CaBiO2I (100) surface (I4mm), 9.9 Å thin film
functional: DFT-LDA
calculated smallest valence-to-conduction band gap at the same k-point: 0.433 eV

wurtzite AlAs (11-20) surface, 14.0 Å thin film
functional: rSCAN
calculated smallest valence-to-conduction band gap at the same k-point: 2.091 eV
measured: bulk AlAs (zincblende, F-43m): smallest direct gap = 3.03 eV (300 K, excitonic gap, photoluminescence)

MgO2 (Pa-3), (110) surface, 6.8 Å film
functional: mBEEF
calculated smallest valence-to-conduction band gap at the same k-point: 3.142 eV
measured: MgO2 (Pa-3): optical gap = 4.41 eV (nanostructure, UV-Vis absorption)

ScPb2BiO6 (P2_1/c)
functional: HSE06 hybrid DFT
calculated smallest valence-to-conduction band gap at the same k-point: 2.705 eV

Pb4Se3Te (P4/mmm), (110) surface, 6.2 Å film
functional: r2SCAN meta-GGA
calculated smallest valence-to-conduction band gap at the same k-point: 1.431 eV

Y2NiZnO6 (11-20) surface (R-3), 8.1 Å thin film
functional: DFT-LDA
calculated smallest valence-to-conduction band gap at the same k-point: 0.338 eV

GaAl2As3 (11-20) surface (P3m1), 6.0 Å thin film
functional: HSE06@PBE
calculated smallest valence-to-conduction band gap at the same k-point: 1.212 eV

CsTlZn2Sb2 (11-20) surface (P-3m1), 11.3 Å thin film
functional: HSE06 hybrid DFT
calculated smallest valence-to-conduction band gap at the same k-point: 0.979 eV